Calculated properties

According to GW (G0W0@r2SCAN), the point defect Bi_Si in SiP2O7 [P2_1/c, #14] (substitution level 1/4) has a calculated widest DOS gap near the Fermi level EF of 4.042 eV and a calculated HOMO-LUMO gap of 1.903 eV. According to r2SCAN0, 4H-GeC [P63mc] has a calculated widest DOS gap near the Fermi level EF of 3.908 eV and a calculated HOMO-LUMO gap of 3.908 eV. According to optPBE-vdW, the point defect Te_As in K4BeAs2 [R-3m, #166] (substitution level 1/8) has a calculated widest DOS gap near the Fermi level EF of 0.681 eV and a calculated HOMO-LUMO gap of 0.000 eV. At the PBE0 level, CaH2PbO2Br2 [Cm, #8] shows a calculated widest DOS gap near the Fermi level EF of 4.926 eV and a calculated HOMO-LUMO gap of 4.926 eV. At the HSE06 hybrid DFT level, Ba2GaNbO6 [P4/mmm, #123] shows a calculated widest DOS gap near the Fermi level EF of 1.937 eV and a calculated HOMO-LUMO gap of 1.937 eV. According to r2SCAN+rVV10, SnSb2Te4 [R-3m] has a calculated widest DOS gap near the Fermi level EF of 0.371 eV and a calculated HOMO-LUMO gap of 0.371 eV. According to WC, the point defect H_i^× in MgCdZnSe3 [P6_3mc, #186] (supercell size: 36 atoms) has a calculated widest DOS gap near the Fermi level EF of 0.746 eV and a calculated HOMO-LUMO gap of 0.000 eV. As measured, undoped HfSe3 (P21/m) has a band gap of 1.02 eV. At the r2SCAN+D3(BJ)-ATM level, the point defect Te_Se (site 2 of 3) in HfSe3 [P2_1/m, #11] (substitution level 1/24) shows a calculated widest DOS gap near the Fermi level EF of 0.528 eV and a calculated HOMO-LUMO gap of 0.528 eV. At the HSE06 hybrid DFT level, In3Ga5P8 [Fmm2, #42] shows a calculated widest DOS gap near the Fermi level EF of 2.082 eV and a calculated HOMO-LUMO gap of 2.082 eV. At the HSE06 hybrid DFT level, KGeTaS5 [P-1, #2] shows a calculated widest DOS gap near the Fermi level EF of 1.677 eV and a calculated HOMO-LUMO gap of 1.677 eV. At the DFT (PBEsol) level, the point defect As_P in BaMnP2S8 [P-3, #147] (substitution level 1/6) shows a calculated widest DOS gap near the Fermi level EF of 0.366 eV and a calculated HOMO-LUMO gap of 0.366 eV. At the HSE06 hybrid DFT level, Fr2TlRhF6 [Fm-3m, #225] shows a calculated widest DOS gap near the Fermi level EF of 4.423 eV and a calculated HOMO-LUMO gap of 4.423 eV. At the DFT (PBEsol) level, a neutral Ga vacancy (site 2 of 2) in BaGa4O7 [C2/c] (24-atom cell) (remark: doubtful) shows a calculated widest DOS gap near the Fermi level EF of 2.048 eV. At the HSE06 hybrid DFT level, ScAuO3 [Cmmm, #65] shows a calculated widest DOS gap near the Fermi level EF of 2.197 eV and a calculated HOMO-LUMO gap of 2.197 eV. At the HSE06 hybrid DFT level, B6As5Sb [Pm, #6] shows a calculated widest DOS gap near the Fermi level EF of 1.509 eV and a calculated HOMO-LUMO gap of 1.509 eV. According to r2SCANh, Al3B2P5 [R3m, #160] has a calculated widest DOS gap near the Fermi level EF of 1.728 eV and a calculated HOMO-LUMO gap of 1.728 eV.